Compound	Space group	Case	Theory	Result	expt.
CsCl-type CaPd	-	-	DFT (PBEsol)	a-axis length 3.477 Å; crystal density 5.790 g/cm^3; mean nearest-neighbour (NN) spacing 3.011 Å	a = 3.518 Å (cP2)
Sr2ZrTiO6	P4/mcc, no. 124	-	DFT (PBEsol)	a-axis length 5.605 Å; unit-cell edge length c 8.144 Å; crystal density 5.325 g/cm^3; mean nearest-neighbour (NN) spacing 2.106 Å; shortest center-to-vertex distance in the Sr coordination polyhedron 2.597 Å; distance from Sr to its farthest first-shell neighbor 3.112 Å	-
C	R-3m, no. 166	-	rev-vdW-DF2	a-axis length 2.465 Å; unit-cell edge length c 20.55 Å; crystal density 2.213 g/cm^3; mean nearest-neighbour (NN) spacing 1.423 Å; shortest center-to-vertex distance in the C coordination polyhedron 1.423 Å; distance from C to its farthest first-shell neighbor 1.423 Å	C (hexagonal diamond, P63/mmc): density 3.51 g/cm³ (theoretical density)
cubic BaFeO3	-	-	DFT (PBEsol)	a-axis length 3.891 Å; crystal density 6.800 g/cm^3; mean nearest-neighbour (NN) spacing 2.106 Å; shortest center-to-vertex distance in the Fe coordination polyhedron 1.945 Å; distance from Fe to its farthest first-shell neighbor 1.945 Å	a = 3.97 Å (cubic perovskite, powder); BaFeO3 (perovskite type): density 6.303 g/cm³ (X-ray cell volume)
MgPbO2	P4/nmm, no. 129	under uniaxial strain of +0.8% in the [001] direction	DFT (PBEsol)	a-axis length 3.977 Å; unit-cell edge length c 9.176 Å; crystal density 6.028 g/cm^3; mean nearest-neighbour (NN) spacing 2.155 Å; shortest center-to-vertex distance in the Mg coordination polyhedron 1.990 Å; distance from Mg to its farthest first-shell neighbor 1.990 Å	-
Hf3ZrO8	C2/m, no. 12	(001)-plane biaxial strain: -2%	DFT-LDA	a-axis length 9.386 Å; b lattice parameter 6.255 Å; unit-cell edge length c 4.913 Å; crystal density 8.689 g/cm^3; mean nearest-neighbour (NN) spacing 2.054 Å; shortest center-to-vertex distance in the O coordination polyhedron 2.052 Å	-
Sn5MgO6	P4mm	-	r2SCAN+D3(BJ)	a-axis length 3.820 Å; unit-cell edge length c 14.24 Å; crystal density 5.706 g/cm^3; mean nearest-neighbour (NN) spacing 2.154 Å; shortest center-to-vertex distance in the Sn coordination polyhedron 2.199 Å; distance from Sn to its farthest first-shell neighbor 2.248 Å	-
Pb4S2SeTe	P2/m	-	DFT (PBE)	a-axis length 7.594 Å; b lattice parameter 4.385 Å; unit-cell edge length c 7.598 Å; crystal density 7.653 g/cm^3; mean nearest-neighbour (NN) spacing 3.050 Å; lattice angle β of the conventional cell 109.5 degrees	-
Ga2Al2N3Sb	Pm	-1.5% biaxial strain in the (001) plane	r2SCAN meta-GGA	a-axis length 4.459 Å; b lattice parameter 3.143 Å; unit-cell edge length c 8.314 Å; crystal density 5.093 g/cm^3; mean nearest-neighbour (NN) spacing 1.991 Å; shortest center-to-vertex distance in the N coordination polyhedron 1.806 Å	-
HfNb3O8	Immm, no. 71	at 12 gigapascals	r2SCAN meta-GGA	a-axis length 5.970 Å; b lattice parameter 6.716 Å; unit-cell edge length c 6.863 Å; crystal density 7.063 g/cm^3; mean nearest-neighbour (NN) spacing 1.987 Å; shortest center-to-vertex distance in the Hf coordination polyhedron 2.059 Å	-
DyCo4B	P6/mmm, no. 191	-	DFT (PBE)	a-axis length 5.005 Å; unit-cell edge length c 6.818 Å	a = 4.991 Å (CeCo4B type, 298 K)
TiOF	R-3m, no. 166	(0001)-plane biaxial strain: -0.5%	DFT (PBEsol)	a-axis length 3.430 Å; unit-cell edge length c 17.46 Å; crystal density 4.641 g/cm^3; mean nearest-neighbour (NN) spacing 2.091 Å; shortest center-to-vertex distance in the O coordination polyhedron 2.027 Å; distance from O to its farthest first-shell neighbor 2.033 Å	unstrained TiOF (rutile, P42/mnm): density 4.22 g/cm³ (X-ray density, X-ray cell)
TaNb4CrN6	P3m1, no. 156	under uniaxial strain of +0.8% in the [11-20] direction	r2SCAN meta-GGA	a-axis length 2.926 Å; unit-cell edge length c 16.90 Å; crystal density 9.080 g/cm^3; mean nearest-neighbour (NN) spacing 2.186 Å; shortest center-to-vertex distance in the Nb coordination polyhedron 2.201 Å; distance from Nb to its farthest first-shell neighbor 2.233 Å	-
HfZr2CN2	P3m1, no. 156	at 6 gigapascals	DFT (PBE)	a-axis length 3.242 Å; unit-cell edge length c 7.921 Å; crystal density 9.234 g/cm^3; mean nearest-neighbour (NN) spacing 2.276 Å	-
YInF6	P4/mmm, no. 123	-	r2SCAN meta-GGA	a-axis length 4.255 Å; unit-cell edge length c 8.470 Å; crystal density 3.440 g/cm^3; mean nearest-neighbour (NN) spacing 2.099 Å; shortest center-to-vertex distance in the In coordination polyhedron 2.051 Å; distance from In to its farthest first-shell neighbor 2.128 Å	-
HfZrSe10	-	two-dimensional structure	DFT-LDA	a-axis length 3.640 Å; b lattice parameter 12.12 Å; mean nearest-neighbour (NN) spacing 2.539 Å; geometric thickness (center to center of the outermost atoms) 5.029 Å	-